Computed values

When a nanosheet of HfS5SeSn2 (-1.5% biaxial strain in its plane) is calculated with HSE06@PBE, the calculated lowest direct band-gap energy E_dir is 2.107 eV.
When matlockite (ClFPb) is calculated with HSE06@PBE, the calculated lowest direct band-gap energy E_dir is 4.492 eV. Measurements on it find a band gap of 5.2 eV (single crystal, reflection spectroscopy).